| crystal | symmetry | case | method | remark | result | measured |
|---|---|---|---|---|---|---|
| orthorhombic TiIrO4 | Cmmm, No. 65 | - | PBE | - | lowest zone-centre optic mode frequency (negative when imaginary) -105.1 cm-1 | - |
| Pd5CdAs | P4/mmm | - | r²SCAN | - | cell length a 4.014 Å; c-axis lattice parameter 7.040 Å | a = 3.976, c = 6.987 Å (powder XRD) |
| α-Zr | P63/mmc | (10-11) surface, 9.9 Å film | r²SCAN | - | vacuum work function 3.8 eV | Zr (P63/mmc): work function 3.93 eV (photoelectric) |
| VWN2 | Imm2 | neutral N vacancy, 32-atom cell | r²SCAN+SOC | - | density of states within about 0.4 eV of the Fermi energy 0.408 states/eV per atom | - |
| wurtzite ZnO | P63mc | (10-10) surface, 11.2 Å film | SevenNet-l3i5 (machine-learned potential) | - | specific surface energy 0.9 J/m^2 | - |
| trigonal Hf2SnS6 | P-3m1, No. 164 | - | HSE06 | - | calculated largest gap near E_F 1.868 eV; calculated electronic gap between occupied and empty levels 1.868 eV | - |
| Ba3CaBi4S8F4 | - | two-dimensional structure | r²SCAN | doubtful: the cell and its end members may not have kept one structure | ΔE_mix vs. isostructural 2D CaBiS2F and 2D BaBiS2F 9.140 meV/atom | - |
| cubic Li2AuGa | F-43m, No. 216 | lead incorporated on the gallium sublattice, 25% Pb-doped | LDA | - | density of states within about 0.4 eV of the Fermi energy 0.265 states/eV per atom | - |
| hexagonal close-packed rhodium | - | - | optB88-vdW | doubtful | ⟨v_F⟩ 3.859 10⁵ m/s | - |
| orthorhombic CoWP | Pnma, No. 62 | (0 0 1)-oriented surface, 10.0 Å slab | r²SCAN | - | vacuum work function 4.3 eV | - |
| rhombohedral NaLaOSe | R3m, No. 160 | (11-20)-oriented surface, 10.0 Å slab | PBE | - | calculated band gap 1.8 eV | - |
| monoclinic Sn2Ge3SiN8 | Cm, No. 8 | neutral nitrogen vacancy (site 5 of 6), 28-atom cell, μ_i = μ_i(pure element) | PBE | doubtful: it includes the strain energy of another functional's geometry | defect formation energy 1.6 eV | - |